Calculated properties

When CoSe2 (Pa-3) is measured, the Debye temperature is 345 K (calorimetric, low-temperature specific heat). We ran PBEsol on cubic cobalt diselenide (space group Pa-3, #205) and found that its Hill-averaged Poisson ratio is 0.242, its speed of sound (longitudinal, polycrystalline) is 5.583 km s⁻¹, its polycrystalline shear wave velocity is 3.259 km s⁻¹ and its Debye temperature from elastic wave velocities is 429.8 K.

When LuRu (space group Pm-3m, #221) is calculated with PBEsol, the Hill-averaged Poisson ratio is 0.316, the speed of sound (longitudinal, polycrystalline) is 4.143 km s⁻¹, the polycrystalline shear wave velocity is 2.151 km s⁻¹ and the Debye temperature from elastic wave velocities is 274.6 K.

When BAs (cubic, F-43m) at ambient pressure is measured, the Poisson's ratio is 0.22. When BAs (zincblende, F-43m) at ambient pressure is measured, the Debye temperature is 800 K. When c-boron arsenide (at 3 GPa) is calculated with PBEsol, the Hill-averaged Poisson ratio is 0.166, the speed of sound (longitudinal, polycrystalline) is 7.863 km s⁻¹, the polycrystalline shear wave velocity is 4.978 km s⁻¹ and the Debye temperature from elastic wave velocities is 686.7 K.

When TiC (Fm-3m) is measured, the Poisson's ratio is 0.188 (298 K), the longitudinal speed of sound is 10.12 km/s (ceramic, ultrasonic pulse-echo), the transverse speed of sound is 6.1 km/s (ceramic, 96% dense, pulse-echo ultrasonic) and the Debye temperature is 841 K. We ran PBEsol on B1 titanium carbide and found that its Hill-averaged Poisson ratio is 0.217, its speed of sound (longitudinal, polycrystalline) is 10.16 km s⁻¹, its polycrystalline shear wave velocity is 6.109 km s⁻¹ and its Debye temperature from elastic wave velocities is 937.4 K.

We ran PBEsol on vacancy-ordered double perovskite cesium hexachlorostannate and found that its Hill-averaged Poisson ratio is 0.266, its speed of sound (longitudinal, polycrystalline) is 2.316 km s⁻¹, its polycrystalline shear wave velocity is 1.307 km s⁻¹ and its Debye temperature from elastic wave velocities is 138.2 K.

When B2 ruthenium monosilicide is calculated with PET-OMAD-S (machine-learned potential), the Hill-averaged Poisson ratio is 0.302, the speed of sound (longitudinal, polycrystalline) is 6.784 km s⁻¹, the polycrystalline shear wave velocity is 3.610 km s⁻¹ and the Debye temperature from elastic wave velocities is 520.1 K.

In experiments on LiBr (Fm-3m) at ambient pressure, the transverse speed of sound is 2.07 km/s (at 298 K). In experiments on LiBr (NaCl structure, Fm-3m) at ambient pressure, the longitudinal speed of sound is 3.622 km/s (polycrystal, derived from elastic constants and density, VRH average) and the Debye temperature is 249 K (298 K, from elastic constants, from room-temperature elastic constants). In experiments on LiBr (rock salt, Fm-3m) at ambient pressure, the Poisson's ratio is 0.259 (300 K, Hill average of single-crystal elastic constants, ultrasonic pulse). When rock-salt lithium bromide (at 10 GPa) is calculated with PBEsol, the Hill-averaged Poisson ratio is 0.265, the speed of sound (longitudinal, polycrystalline) is 5.145 km s⁻¹, the polycrystalline shear wave velocity is 2.907 km s⁻¹ and the Debye temperature from elastic wave velocities is 382.3 K.

When zinc-blende beryllium sulfide is calculated with PBEsol, the Hill-averaged Poisson ratio is 0.223, the speed of sound (longitudinal, polycrystalline) is 8.776 km s⁻¹, the polycrystalline shear wave velocity is 5.242 km s⁻¹ and the Debye temperature from elastic wave velocities is 713.9 K.

When TiNbMoAl (space group F-43m, #216) is calculated with r2SCAN, the Hill-averaged Poisson ratio is 0.352, the speed of sound (longitudinal, polycrystalline) is 6.100 km s⁻¹, the polycrystalline shear wave velocity is 2.913 km s⁻¹ and the Debye temperature from elastic wave velocities is 384.3 K.

As measured, BP (F-43m) at ambient pressure has a Poisson's ratio of 0.15 (polycrystal, derived from nanoindentation modulus and X-ray bulk modulus) and a Debye temperature of 985 K. We ran PBEsol on zinc-blende BP (space group F-43m) (at 10 GPa) and found that its Hill-averaged Poisson ratio is 0.169, its speed of sound (longitudinal, polycrystalline) is 11.77 km s⁻¹, its polycrystalline shear wave velocity is 7.431 km s⁻¹ and its Debye temperature from elastic wave velocities is 1096 K.

We ran PBEsol on rock-salt strontium telluride (space group Fm-3m, #225) and found that its Hill-averaged Poisson ratio is 0.245, its speed of sound (longitudinal, polycrystalline) is 3.621 km s⁻¹, its polycrystalline shear wave velocity is 2.103 km s⁻¹ and its Debye temperature from elastic wave velocities is 210.3 K.

Measurements on CsCl (CsCl structure, Pm-3m) find a longitudinal speed of sound of 2.839 km/s (polycrystal, derived from elastic constants and density, VRH average). Measurements on CsCl (CsCl type, Pm-3m) find a transverse speed of sound of 1.586 km/s (298 K, Hill average from single-crystal constants, ultrasonic pulse). Measurements on CsCl (Pm-3m) find a Debye temperature of 166 K. Measurements on CsCl (cubic, Pm-3m) find a Poisson's ratio of 0.27 (293 K, polycrystal average from single-crystal data). When rock-salt CsCl (space group Fm-3m) is calculated with PBEsol, the Hill-averaged Poisson ratio is 0.303, the speed of sound (longitudinal, polycrystalline) is 2.643 km s⁻¹, the polycrystalline shear wave velocity is 1.404 km s⁻¹ and the Debye temperature from elastic wave velocities is 135.4 K.